First-principles data

Calculations on La4PS3 (I4/mmm, tetragonal) with hybrid DFT (HSE06) yield a formation energy from the elements of -2.26 eV/atom.
Calculations on P substituting for Sb in CuSbSnS4 (Imma) (1 in 4) with DFT (PBEsol) yield a DOS within ~0.4 eV of EF of 0.225 states/eV per atom.
With DFT-LDA, we obtain for a (010) slab of PbSnSTe (Cm, monoclinic) (10.7 Å slab) an ionisation energy of 4.69 eV.
As measured, Al8C3N4 (R-3m) has a = 3.211 Å. Calculations on Al8C3N4 (R-3m, rhombohedral) with DFT (r2SCAN) yield an a-axis lattice constant of 3.213 angstrom and a lattice parameter c of 55.35 angstrom.
With HSEsol, we obtain for rock-salt hafnium carbide (Fm-3m, cubic) a DOS within ~0.4 eV of EF of 0.101 states/eV per atom.
With hybrid DFT (HSE06), we obtain for ordered PbS0.25Te0.75 (C2/m, monoclinic) a computed bandgap energy of 1.03 eV.
With DFT-LDA, we obtain for ordered Na1.5Li0.5MnBr2Cl2 (Pm, monoclinic) (remark: doubtful: it includes the strain energy of another functional's geometry) an enthalpy of mixing ΔH_mix from the Pmm2 end members Li2MnBr2Cl2 and Na2MnBr2Cl2 of 3.926 meV atom⁻¹.
In the lab, InTaO4 (P2/c) shows a = 4.826, b = 5.775, c = 5.155 Å (wolframite, powder XRD, on the paper's own axes). Calculations on wolframite-type indium tantalate with DFT (PBEsol) yield a D_calc of 8.222 g/cm^3, an average distance from each atom to its closest neighbor of 1.967 angstrom, an a-axis lattice constant of 4.840 angstrom, a cell parameter along the b axis of 5.809 angstrom, a lattice parameter c of 5.169 angstrom and a lattice parameter β (conventional cell) of 91.26 degrees.
With hybrid DFT (HSE06), we obtain for IrRhAl4 (C2/m, monoclinic) a computed bandgap energy of 0.00 eV.
Calculations on the point defect Hf(Pt) (q = 0) (site 3 of 4) in Hf2Pt9Bi (P4/mmm, tetragonal) (vs. pure elements, 24 atoms/cell) with r2SCAN+SOC (remark: doubtful: it includes the strain energy of another functional's geometry) yield an energy of formation of 0.61 eV.
Calculations on a (100) slab of CASN (CaAlSiN3) (P2_1, monoclinic) (4.9 Å slab) with TASK yield an ionisation energy of 3.03 eV.
With MACE-MPA-0 (machine-learned potential), we obtain for Hf3Sc3Ru4Ni2 (I4/mmm) an atomic volume of 16.6 Å³ per atom.